Calculated properties

compound; space group; method; remark; result; measured
B2 ScIr; Pm-3m; PBE+D3; -; volume 16.2 Å³/atom; volume 16.48 Å³/atom (diffraction)
spinel cadmium indate; -; BEEF-vdW; -; lattice constant a 9.357 Å; a = 9.167 Å (spinel)
LaVO4; P21/c; revPBE; -; volume 14.6 Å³/atom; volume 13.90 Å³/atom (293 K, diffraction)
2H-tin disulfide; P-3m1, trigonal; r²SCAN0; the highest polar mode's; TO phonon at Γ 359 cm⁻¹; -